With GGA-PBE, we obtain for NaCl-type LaP (under uniaxial strain of +1.5% in the [001] direction) an electronic density of states near the Fermi level (within about 0.2 eV) of 0.101 states/eV per atom.
Calculations on α-Sn in #227 with MS2 yield an electronic density of states near the Fermi level (within about 0.2 eV) of 0.041 states/eV per atom.
Calculations on Ta2VN3 in #189 with GGA-PBE yield an electronic density of states near the Fermi level (within about 0.2 eV) of 0.209 states/eV per atom.
With DFT-LDA, we obtain for TiMoVC2 in #160 an electronic density of states near the Fermi level (within about 0.2 eV) of 0.411 states/eV per atom.
Calculations on TaWTiRu in #216 (lattice fixed to that of TaWMoRu) with GGA-PBEsol yield an electronic density of states near the Fermi level (within about 0.2 eV) of 0.553 states/eV per atom, an average vF of 4.667 10⁵ m/s, an arithmetic mean of the Voigt and Reuss shear moduli of 81.56 GPa, an E_VRH of 219.6 GPa, an elastic stiffness constant C11 of 373.6 GPa and an elastic stiffness constant C12 of 170.2 GPa.
Calculations on Ag2CuIn in #119 (lattice fixed to that of Ag2CuAl) with PBE+D3 yield an electronic density of states near the Fermi level (within about 0.2 eV) of 0.288 states/eV per atom.
With GGA-PBEsol, we obtain for Au2CuIn in #156 (lattice fixed to that of Au2AgIn) (remark: doubtful) an electronic density of states near the Fermi level (within about 0.2 eV) of 0.273 states/eV per atom.
Calculations on W3Cu in #221 with revPBE yield an electronic density of states near the Fermi level (within about 0.2 eV) of 0.546 states/eV per atom and an average vF of 6.058 10⁵ m/s.
With rSCAN, we obtain for LiRhAl2 in #225 an electronic density of states near the Fermi level (within about 0.2 eV) of 0.350 states/eV per atom and an average vF of 8.518 10⁵ m/s.
With DFT-LDA, we obtain for In in I4/mmm an electronic density of states near the Fermi level (within about 0.2 eV) of 0.437 states/eV per atom and an average vF of 15.50 10⁵ m/s.
Calculations on Hf2ZrTiN4 in P4mm with GGA-PBE yield an electronic density of states near the Fermi level (within about 0.2 eV) of 0.366 states/eV per atom.
With r²SCAN, we obtain for rock salt TaC in #225 (external pressure of 16 GPa) an electronic density of states near the Fermi level (within about 0.2 eV) of 0.289 states/eV per atom, an average vF of 10.33 10⁵ m/s, a direction-averaged Drude plasma frequency of 8.691 eV and a direction-averaged ρλ of 6.805 10⁻¹⁶ Ω m². As measured, TaC (Fm-3m) at ambient pressure has a plasma energy of 7.9 eV (fit to optical phase data).